Simulation summary

Compound & Symmetry & observed & Theory & Result \\
\hline
La8PdIn2 & Immm & - & r²SCAN & DOS at the Fermi level 1.09 per eV per atom \\
Mg3Pt5 & Cmmm & - & r²SCAN & distance between the nearest magnesium and platinum atoms 2.69 angstrom; first-neighbor distance r(Pt–Pt) 2.75 angstrom \\
beta-PbAlO(BO3) & - & - & r²SCAN & mean atoms-in-molecules (AIM) charge on Pb 1.38 e; mean atoms-in-molecules (AIM) charge on Al 2.59 e; mean atoms-in-molecules (AIM) charge on B 2.41 e; mean atoms-in-molecules (AIM) charge on O -1.60 e \\
AgGaSeS & Cc & AgGaSeS (alloy, I-42d): band gap 2.33 eV (nanostructure, UV-vis absorption edge extrapolation) & HSE06 & calculated minimum direct band gap 1.80 eV; calculated E_g^SOC 1.78 eV \\